Simulation summary

YGa3 in No. 221, -2% biaxial strain parallel to (001) by r2SCAN meta-GGA => lowest zone-centre optic mode frequency (negative when imaginary) 90.08 cm-1
BeO in P42/mnm, +1% biaxial strain in the (001) plane, other dimensions held by DFT (PBEsol) => lowest zone-centre optic mode frequency (negative when imaginary) 186.8 cm-1, average high-frequency dielectric constant 3.047, n_∞ (orientational average) 1.746, optical anisotropy Δn (n_e − n_o) -0.018; vs experiment: unstrained BeO (P63mc): electronic permittivity = 2.95 (square of refractive index); unstrained BeO (bromellite, P63mc): size of the birefringence = 0.015 (at 589 nm); unstrained BeO (hexagonal, P63mc): refractive index = 1.719 (293 K)
TaRuN in No. 129 by MACE-MPA-0 (machine-learned potential) (remark: doubtful: it relaxed to a cell whose proportions differ from the given one's by over 8%) => lowest zone-centre optic mode frequency (negative when imaginary) 49.40 cm-1
Ti2Pd2GeSi in No. 26 by PET-OMat-S (machine-learned potential) => lowest zone-centre optic mode frequency (negative when imaginary) 91.54 cm-1
vacancy-ordered double perovskite rubidium chloroplatinate, -0.5% biaxial strain parallel to (001) by DFT (PBEsol) => lowest zone-centre optic mode frequency (negative when imaginary) 43.12 cm-1, average high-frequency dielectric constant 3.363, n_∞ (orientational average) 1.834, optical anisotropy Δn (n_e − n_o) -0.001; vs experiment: unstrained Rb2PtCl6 (Fm-3m): refractive index = 1.817 (powder, at 589 nm, grain immersion in white light)
C10H4Cl4N2O2 in C2/c, at 1.5 GPa by r²SCAN+D3(BJ) => lowest zone-centre optic mode frequency (negative when imaginary) 28.57 cm-1
C5H4Br2OS2 in No. 15, at 4 GPa by r²SCAN+D3(BJ) => lowest zone-centre optic mode frequency (negative when imaginary) 55.20 cm-1
NpAl3 in No. 221, ε_[110] = +3%, uniaxial by r2SCAN meta-GGA (remark: not the ground state; doubtful) => lowest zone-centre optic mode frequency (negative when imaginary) 158.5 cm-1
Zr2Co2Au in No. 71 by PET-OMat-S (machine-learned potential) => lowest zone-centre optic mode frequency (negative when imaginary) 100.2 cm-1
Y2TaNbSi2 in No. 115 by HSE06 hybrid DFT => lowest zone-centre optic mode frequency (negative when imaginary) 126.9 cm-1
PbGd2NiO5 in No. 71 by PET-OMat-S (machine-learned potential) => lowest zone-centre optic mode frequency (negative when imaginary) -120.7 cm-1
Li4Zn5 in No. 139 by PET-OMat-S (machine-learned potential) => lowest zone-centre optic mode frequency (negative when imaginary) 92.12 cm-1
RuPd4CoSi3 in No. 38 by DFT (PBEsol) => lowest zone-centre optic mode frequency (negative when imaginary) 72.82 cm-1
Nb3TaCo4 in No. 123 by MACE-MPA-0 (machine-learned potential) (remark: doubtful: it relaxed to a cell whose proportions differ from the given one's by over 8%) => lowest zone-centre optic mode frequency (negative when imaginary) 52.35 cm-1
CaCuTe2 in P4/mmm by MACE-MPA-0 (machine-learned potential) => lowest zone-centre optic mode frequency (negative when imaginary) -63.84 cm-1
Ta4Ti3 in No. 191 by DFT (PBEsol) => lowest zone-centre optic mode frequency (negative when imaginary) -32.96 cm-1
Hg5Zn2Se3Te4 in No. 160 by PET-OMAD-S (machine-learned potential) => lowest zone-centre optic mode frequency (negative when imaginary) 14.14 cm-1
In4AlAs4Sb in Imm2 by DFT (PBEsol) => lowest zone-centre optic mode frequency (negative when imaginary) 34.14 cm-1
YLuZr6Cu4 in No. 107 by MACE-MPA-0 (machine-learned potential) => lowest zone-centre optic mode frequency (negative when imaginary) 42.45 cm-1
C7H7IN2O in No. 2 by rVV10 => lowest zone-centre optic mode frequency (negative when imaginary) 31.37 cm-1
NbV4Ni in F-43m by DFT (PBEsol) => lowest zone-centre optic mode frequency (negative when imaginary) 138.9 cm-1
Ga2Se2Te in No. 160 by optPBE-vdW => lowest zone-centre optic mode frequency (negative when imaginary) -68.96 cm-1
Hf2TaTe6 in No. 12 by rVV10 => lowest zone-centre optic mode frequency (negative when imaginary) 45.32 cm-1
COTe in No. 160, at 1 GPa by r²SCAN+D3(BJ) => lowest zone-centre optic mode frequency (negative when imaginary) 96.05 cm-1
NbMo2CrN4 in P3m1 by MACE-MPA-0 (machine-learned potential) => lowest zone-centre optic mode frequency (negative when imaginary) 96.77 cm-1
CF4 (perfluoromethane) in No. 15, at 2 GPa by r²SCAN+D3(BJ) => lowest zone-centre optic mode frequency (negative when imaginary) 58.47 cm-1
BaLa2Se3 in No. 164 by PET-OMat-S (machine-learned potential) => lowest zone-centre optic mode frequency (negative when imaginary) 70.26 cm-1
TiPdAl in P63/mmc by PET-OMat-S (machine-learned potential) => lowest zone-centre optic mode frequency (negative when imaginary) 72.28 cm-1
CaNi2Ga in No. 194 by HSE06 hybrid DFT => lowest zone-centre optic mode frequency (negative when imaginary) 44.23 cm-1
InGaAl4Sb4P2 in No. 8 by PET-OMAD-S (machine-learned potential) => lowest zone-centre optic mode frequency (negative when imaginary) 38.41 cm-1
MgCuP in No. 129 by PET-OMat-S (machine-learned potential) => lowest zone-centre optic mode frequency (negative when imaginary) 114.5 cm-1
ScRe5 in No. 12 by DFT (PBEsol) => lowest zone-centre optic mode frequency (negative when imaginary) 68.24 cm-1